DFT results

crystal	space group	case	functional	remark	result	expt.
ilmenite-type MgO₃Si	-	ε_biax = -3% in the (0001) plane	PET-OMat-S (machine-learned potential)	-	energy relative to the unstrained structure 28.18 meV/atom; mean in-plane stress σ∥ (positive = tensile) -17.31 GPa	-
ZrTiO4	P-421m	-	DFT (PBE)	doubtful	electron effective mass m* 3.42 m0	-
S₄SnTi	Imma, #74	ε_biax = -3% in the (001) plane	PET-OMAD-S (machine-learned potential)	-	energy relative to the unstrained structure 10.22 meV/atom; mean in-plane stress σ∥ (positive = tensile) -2.798 GPa	-
ice VIII (H₂O)	-	ε_biax = -0.5% in the (001) plane	revPBE+D3	-	atomic volume 5.6 Å^3/atom	unstrained H2O (I41/amd): volume 6.20 Å³/atom (diffraction)
AlCl₃	-	free-standing 2D crystal, under an in-plane biaxial strain of +1%	GLLB-SC	-	computed direct band gap 9.243 eV	-
β-Ga₂O₃	-	-	HSE06@PBE	-	computed bandgap 4.01 eV	band gap 4.8 eV
HfZrTi2O8	Imm2	+1.6% biaxial strain in the (001) plane	DFT (PBEsol)	-	longest center-to-vertex distance in the Hf coordination polyhedron 2.088 Å; lattice strain Δd/d0 of the (001) planes -0.907 %	-
C₂HfTa	P4/mmm, #123	-	DFT (PBEsol)	-	compression modulus 301 GPa	-
Bi₂Cd₂Te₅	P3̄m1, #164	under uniaxial strain of +0.75% in the [11̄00] direction	rev-vdW-DF2	-	mean transverse strain ε_trans -0.270 %	-
HINi	P6₃/mmc, #194	under uniaxial strain of -0.75% in the [0001] direction	PET-OMAD-S (machine-learned potential)	-	atomic volume 16.8 Å^3/atom	-
MoS₂Se₂W	P3m1, #156	-	HSE06 hybrid DFT	-	computed direct band gap 1.839 eV	MoS2Se2W (alloy, P63/mmc): optical gap 1.74 eV (nanostructure, UV-Vis absorbance)
C49 Si₂Ti	-	-3% [010] uniaxial strain, lateral dimensions fixed	DFT (PBEsol)	-	computed bandgap 0.00 eV	unstrained Si2Ti (C49, Cmcm): band gap 0 eV (metallic, no gap)
MnCo7	P4/mmm	-	MEAM (force field)	-	compression modulus 193 GPa	-
Hf₂KO₆Ru	C2/m, #12	-	DFT (PBE)	-	computed bandgap 0.00 eV	-
NbSe₂	R3m, #160	at the lattice parameters of NbS₂	PBE+D3(BJ)	-	DOS near EF (about ±0.2 eV) 0.772 states/eV per atom; average vF 2.824 10⁵ m/s; directionally averaged bare plasma frequency 3.180 eV; Drude plasma frequency for light polarized in the basal plane 3.819 eV; c-axis Drude plasma frequency 1.087 eV; ⟨ρλ⟩ (orientational average) 15.36 10⁻¹⁶ Ω m²	NbSe2 (P63/mmc): plasma energy 2.71 eV (in the basal plane, from the integrated optical conductivity, on a single crystal), plasma energy 1.21 eV (along c, from the integrated optical conductivity, on a single crystal); unstrained NbSe2 (P63/mmc): plasma energy 2.71 eV (in the basal plane, conductivity sum rule to 8)
Br₂ClTl₃	P6̄m2, #187	-	DFT-LDA	without LO-TO splitting	highest optical phonon frequency at Γ 154 1/cm	-
Ge₆NbTa₂	C222, #21	-	revPBE	-	DOS near EF (about ±0.2 eV) 0.400 states/eV per atom	-
T1-phase NaNbO3	Cmcm	-	HSE06@PBE	-	computed direct band gap 3.642 eV	NaNbO3 (Pbcm): smallest direct gap 4.45 eV (295 K, spectroscopic ellipsometry)
BaCCd₂Te	P3m1, #156	-	PET-MAD-S 1.6 (machine-learned potential)	-	atomic volume 26.0 Å^3/atom	-
Co₃Rh	Cmmm, #65	+1.6% equibiaxial strain in (010), other strain components zero	DFT (PBEsol)	-	magnetic moment per atom 1.46 μ_B/atom	-
Ir₂LiTl	P6₃/mmc, #194	at the lattice parameters of LiCo₂Tl	DFT (PBEsol)	-	DOS near EF (about ±0.2 eV) 0.817 states/eV per atom	-
GeLi₂O₃	Cmc2₁, #36	ε_biax = -0.5% in the (010) plane	DFT (PBE)	doubtful	hole conductivity effective mass (directional harmonic mean) 2.912 m0	-
γ-InSe	-	ε_biax = -0.5% in the (0001) plane	PBE+D3(BJ)	-	unit cell dimension a 4.018 Å; unit-cell parameter c 25.01 Å; ρ_calc 5.521 g/cm³; mean nearest-neighbour distance 2.658 Å; distance from indium to the closest atom in its first coordination shell 2.657 Å; longest center-to-vertex distance in the In coordination polyhedron 2.792 Å	unstrained InSe (rhombohedral, R3m): a = 4.015 Å, density 5.53 g/cm³
GaInLa₂Ni₈	P6̄m2, #187	-	MACE-MPA-0 (machine-learned potential)	-	elastic stiffness coefficient c44 48.13 GPa; Poisson's ratio from the Hill-averaged bulk and shear moduli 0.328; isotropic aggregate VP 4.721 km/s; speed of sound (shear waves, polycrystal) 2.390 km/s; Debye temperature ΘD from the average sound velocity 318.9 K	-
Cu₃In₂Ni₃Sb₂	Pmm2, #25	ε_biax = -1.2% in the (001) plane	DFT (PBEsol)	-	longest center-to-vertex distance in the In coordination polyhedron 2.899 Å; lattice strain Δd/d0 of the (001) planes 1.291 %	-
ordered ZnS₀.₅Se₀.₅	P4̄m2, #115	ε_biax = +2% in the (001) plane	Stillinger-Weber (force field)	-	energy relative to the unstrained structure 5.303 meV/atom; mean in-plane stress σ∥ (positive = tensile) 1.960 GPa	-
C₂PbSi	Pmm2, #25	external pressure of 1 GPa	rev-vdW-DF2	-	atomic volume 15.5 Å^3/atom	-
O₈Ti₂VW	Cmm2, #35	-	DFT-LDA	-	magnetic moment per atom 0.18 μ_B/atom	-
CMoNZr	P3m1, #156	sheared by +4.5% between the [0001] and [112̄0] axes	r2SCAN meta-GGA	-	computed bandgap 0.00 eV	-
CGe₇	Cm, #8	-	PET-OMat-S (machine-learned potential)	-	minimum optical phonon frequency ω_min at the Γ point (imaginary modes negative) 61.65 1/cm	-
BaMnO₃	P6₃mc, #186	-	r2SCAN meta-GGA	-	computed bandgap 1.14 eV	-
AlGaInO₆Y	R3, #146	ε_biax = -0.5% in the (0001) plane	HSE06@PBE	-	computed direct band gap 4.675 eV	-